{"compound": "IF3", "space_group": "Cmc21", "method": "PBEsol+D3", "remark": "doubtful", "calculated band gap Eg [eV]": 1.12}
{"compound": "orthorhombic SiC", "space_group": "I2₁2₁2₁, orthorhombic", "system": "(001) plane strained biaxially by -0.5%", "method": "HSE", "calculated direct band gap [eV]": 0.168, "expt.": "unstrained SiC (3C, F-43m): smallest direct gap 6.0 eV (298 K)"}
{"compound": "gamma-GaSe", "space_group": "R3m", "method": "PET-OMAD-S+D3(BJ) (machine-learned potential)", "isotropic average of the lattice thermal conductivity tensor at 300 K [W/(m·K)]": 13.21, "lattice thermal conductivity perpendicular to the c axis at 300 K [W/(m·K)]": 18.35, "lattice thermal conductivity parallel to c (300 K) [W/(m·K)]": 2.946, "average lattice thermal conductivity of the isotopically pure crystal at 300 K [W/(m·K)]": 13.79, "expt.": "GaSe (P-6m2): thermal conductivity 2 W/(m K) (single crystal, along c, 300 K, read from curves of Guseinov & Rasulov 1966); GaSe (phase not stated): thermal conductivity 9 W/(m K) (in the basal plane)"}
{"compound": "MgLaAu2Zn2", "space_group": "P-3m1", "method": "SevenNet-0 (machine-learned potential)", "K0 [GPa]": 70}
{"compound": "cubic Sr₂Sn", "space_group": "Fm-3m, cubic", "method": "GGA-PBEsol", "K0 [GPa]": 27}
{"compound": "CrRh", "space_group": "Pmma", "method": "r²SCAN", "near-Fermi-level density of states (DOS, window half-width ≈ 0.2 eV) [states/eV per atom]": 1.008, "average Fermi velocity [10⁵ m/s]": 3.565}
{"compound": "tetragonal Ba₂Sb", "space_group": "I4/mmm, tetragonal", "method": "GGA-PBEsol", "remark": "doubtful", "near-Fermi-level density of states (DOS, window half-width ≈ 0.4 eV) [states/eV per atom]": 0.665}
{"compound": "monoclinic Cr₂MoRh₆Pt₃", "space_group": "C2/m, monoclinic", "method": "GGA-PBEsol", "formation energy [eV atom⁻¹]": -0.20}
{"compound": "monoclinic Zn₅NiO₆", "space_group": "C2/m, monoclinic", "system": "applied [100]–[010] shear of +3%", "method": "M08-HX", "largest single-site spin moment (m_max) [Bohr magnetons]": 1.774}
{"compound": "monoclinic MgIn₂", "space_group": "C2/c, monoclinic", "method": "PET-MAD-S 1.6 (machine-learned potential)", "remark": "doubtful", "mean atomic volume [A^3/atom]": 23.7}
{"compound": "cubic Cu₂C", "space_group": "Fm-3m, cubic", "method": "LDA", "mean atomic volume [A^3/atom]": 9.7}
{"compound": "IrCu2Ga", "space_group": "P4/mmm", "method": "r²SCAN", "mean atomic volume [A^3/atom]": 12.8}